Computed values

With DFT-PBEsol, we obtain for cubic perovskite MgRbCl3 an average volume per atom of 25 Å3/atom. In the lab, MgRbCl3 (P63/mmc) shows a volume of 25.54 Å³/atom (diffraction).

With DFT-PBEsol, we obtain for tetragonal K2HgSiSe4 (I-42m) (+2.4% uniaxial deformation along [001]) a lowest optical-branch frequency at the BZ center (negative for an imaginary mode) of 38.27 cm⁻¹, an orientationally averaged electronic relative permittivity ε_r,∞ of 5.993, an orientationally averaged refractive index in the long-wavelength limit of 2.448 and a double refraction (n_e − n_o) of 0.515.

With DFT-PBEsol, we obtain for tetragonal Rb3CdH5 (I4/mcm) (+2.4% biaxial strain parallel to (001), zero out-of-plane strain) (remark: without LO-TO splitting) a highest-frequency Γ mode without LO–TO splitting of 1413 cm⁻¹.

Calculations on orthorhombic AgTaTe3 (Cmcm) with DFT-PBEsol yield a formation energy per atom of -0.2 eV/atom.

With DFT (LDA), we obtain for W2Re2S7Se (P3m1) (remark: doubtful: it includes the strain energy of another functional's geometry) a formation energy per atom of -0.7 eV/atom.

Calculations on Nb4V2CuAu3 (Amm2) with r2SCAN+SOC (remark: doubtful: it includes the strain energy of another functional's geometry) yield an alloy formation enthalpy from the I4/mmm parent compounds Nb2VAu2 and Nb2VCu2 of -2.324 meV per atom.

With DFT-PBEsol, we obtain for tetragonal Ag3CuCl4 (I-42m) (+3.6% biaxial strain parallel to (100), zero out-of-plane strain) (remark: without LO-TO splitting) a highest-frequency Γ mode without LO–TO splitting of 213 cm⁻¹.

With rVV10, we obtain for HfZr2SSe5 (Cm) a hole effective mass m_h* harmonically averaged over directions of 0.457 m₀, a G_VRH of 22.77 GPa, a Hill-averaged Young's modulus of 56.34 GPa, a maximum zone-centre vibrational frequency of the computational cell of 279.9 cm⁻¹, an alloy formation enthalpy from the P31m parent compounds Zr3SSe5 and Hf3SSe5 of 0.314 meV per atom and a VRH Poisson's ratio of 0.237.

Calculations on rhombohedral CaMgSe2 (R-3m) with DFT (LDA) yield a calculated direct band gap of 2.725 eV.

Calculations on 4H-SiC (+3% (10-10) biaxial strain) with DFT-PBEsol yield an average volume per atom of 11 Å3/atom. In the lab, unstrained SiC (R3m) shows a volume of 10.34 Å³/atom (diffraction).

With N12-SX, we obtain for hexagonal MgCdZnSe3 (P63mc) a calculated energy gap of 2.2 eV.

Calculations on monoclinic ordered Mg0.4Cd0.4Hg0.2Se0.2Te0.8 (Cm) (-1% (010) biaxial strain) with DFT-r2SCAN yield an average volume per atom of 33 Å3/atom.

With MS-PBEl, we obtain for tetragonal TiTe3 (P4/mmm) (remark: doubtful) an average band velocity magnitude at E_F of 8.181 10⁵ m/s.

Calculations on rhombohedral GdFClI (R3m) with HSE06+D3(BJ) yield an elastic modulus C44 of 9.75 GPa, a highest spin moment of any atom of 6.957 μB and a VRH Poisson's ratio of 0.281.

Calculations on cubic CdSe (Fm-3m) with DFT-HSE06 (remark: doubtful) yield a calculated energy gap of 0.4 eV. Experiment gives CdSe (phase not stated) a band gap of 1.7 eV (n-type electrode).

With DFT-HSE06, we obtain for monoclinic VWS2Se2 (Cm) a density of states within about 0.2 eV of the Fermi energy of 0.336 states/eV per atom.

Calculations on orthorhombic Ag2ZnSiSe4 (Pmn21) with DFT-PBEsol yield a Debye temperature from elastic wave velocities of 212.3 K and a hole effective mass m_h* harmonically averaged over directions of 0.238 m₀.

Calculations on monoclinic Y2ScAg3O6 (C2/m) with DFT-HSE06 yield a calculated energy gap of 3.7 eV.

Calculations on AlB4N5 (I-4m2) (at 2.5 GPa) with DFT-PBEsol yield a calculated direct band gap of 3.547 eV.

With PET-OMat-S (machine-learned potential), we obtain for monoclinic La4GaPS2 (P2/m) a compression modulus of 65 GPa.

With evGW0@r2SCAN, we obtain for tetradymite (Bi2Te2S) (R-3m) (+1.12% shear strain between [1-100] and [0001]) a calculated direct band gap of 0.742 eV. Experimentally, unstrained Bi2Te2S (R-3m) has a band gap of 0.22 eV (polycrystal, from the Seebeck coefficient against temperature).

With r2SCAN+rVV10, we obtain for cubic ScCo (Pm-3m) an average volume per atom of 15 Å3/atom. Experimentally, it has a volume of 15.55 Å³/atom (diffraction).

Calculations on cubic Nb3Pd (Pm-3n) with DFT-r2SCAN yield a compression modulus of 197 GPa.

With HSE12s, we obtain for orthorhombic ordered Hf0.5Zr0.5TiNbN3 (Amm2) a density of states within about 0.4 eV of the Fermi energy of 0.329 states/eV per atom.